First-principles data

| crystal | symmetry | theory | result | observed |
|---|---|---|---|---|
| CsSCN | Pnma | DFT (PBEsol) | a 7.950 angstrom; unit-cell edge length b 6.247 angstrom; cell parameter along the c axis 8.262 angstrom | a = 7.978, b = 6.332, c = 8.332 Å (diffraction, on the paper's own axes) |
| Ni3S2 (nickel sulfide) | R32 | optB86b-vdW | a 5.697 angstrom; cell parameter along the c axis 7.052 angstrom | a = 5.74, c = 7.139 Å (heazlewoodite) |
| Cr3C2 (chromium carbide) | Pnma | BEEF-vdW | second-order elastic constant C33 492 GPa; second-order elastic constant C44 231 GPa; second-order elastic constant C66 241 GPa | - |
| Pd | Fm-3m | vdW-DF2 | longitudinal sound speed 3.93 km s⁻¹; shear wave velocity 1.73 km s⁻¹; Debye temperature 224 K | longitudinal speed of sound = 4.68 km/s, transverse speed of sound = 1900 m/s (fcc), Debye temperature = 283 K (fcc, 0 K, calorimetric) |
| AlB2-type CrB2 | P6/mmm | r2SCAN meta-GGA | E_f -0.35 eV/atom | formation enthalpy = -130 kJ/mol (298 K) |
| SnF4 (tin fluoride) | I4/mmm | SCAN | volume per atom 12.9 Å³ per atom | volume = 13.01 Å³/atom (diffraction) |
| YbCl2 (ytterbium chloride) | Pbca | DFT (PBE) | calculated minimum direct energy gap 0.78 eV | - |
| alpha-KNO3 | - | HSEsol | static dielectric constant κ 4.5 | static permittivity = 5 (293 K) |